DFT results

Crystal; Symmetry; Functional; Largest driving force per Mo atom to decompose in water at pH 0 from −0.2 to 0.2 V [eV]
CuMo3S3; P6_3/mmc; derived from a Pourbaix diagram (r2SCAN, with tabulated energies of ions and oxides); 1.07